Computed values

- TiTaAl4 (Amm2, no. 38): DFT-PBEsol heat of formation -0.34 eV/atom
- MgSnO2 (P4mm, no. 99): r2SCAN+D3(BJ) electron effective mass 1.17 m_0
- TiGeSi2O8 (P3m1, no. 156), P = 20 GPa: rigid-ion Morse (force field) volume per atom 17.0 Å^3/atom
- cubic Ba2YTaO6, uniaxial [110] strain of +2%, laterally clamped: HSE06@PBE theoretical direct band gap 5.051 eV [lab value: unstrained Ba2YTaO6 (Fm-3m): band gap = 4.6 eV (powder, diffuse reflectance)]